| compound | symmetry | case | theory | theoretical band gap Eg [eV] | measured |
|---|---|---|---|---|---|
| 1T-PtS2 | - | +3% biaxial strain in the (10-10) plane | DSH | 1.19 | unstrained PtS2 (P-3m1): band gap 0.7 eV (powder, quoted from Hulliger) |
| CuLi3Cl4 | R3m | - | DD-r2SCANH | 5.44 | - |
| NiRhCo4 | P-6m2 | - | PBEsol+SOC | 0.00 | - |
| In2B2N3As | Imm2 | - | HSEsol | 0.68 | - |
| ordered In0.5Ga0.5TaO4 | Cm | - | DFT-LDA | 3.81 | - |
| C18H12CuS12 | P-1 | +1.5% biaxial strain in the (010) plane | HSE06+D3(BJ) | 0.00 | - |
| Cu3LaAs2 | P-3m1 | - | HSE | 0.00 | - |
| Mn2CrI6 | C2/m | - | HSE03 | 1.69 | - |
| ordered Mg0.2Zn0.8S0.2Se0.8 | R3m | +0.75% biaxial strain in the (10-10) plane | r²SCAN | 1.95 | - |
| AgCu7 | P-6m2 | +1.5% biaxial strain in the (10-10) plane, other dimensions held | TASK | 0.00 | - |
| ordered Mg0.8Hg0.2Te | R-3m | at 1 GPa | r²SCAN | 0.00 | - |
| AlRhPtRu | F-43m | on the lattice of RuPtNiAl | HSE | 0.00 | - |
| Al2TiLa3O9 | P-3m1 | at 6 GPa | GGA-PBEsol | 0.00 | - |
| anticotunnite Li2O | - | -1.5% biaxial strain in the (100) plane | HSE | 7.86 | unstrained Li2O (Fm-3m): band gap 8.0 eV |
| Sc5SeS4 | Immm | -1% uniaxial strain along [100] | HSE | 0.00 | - |
| GeTe5 | Cmcm | - | HSE | 0.00 | - |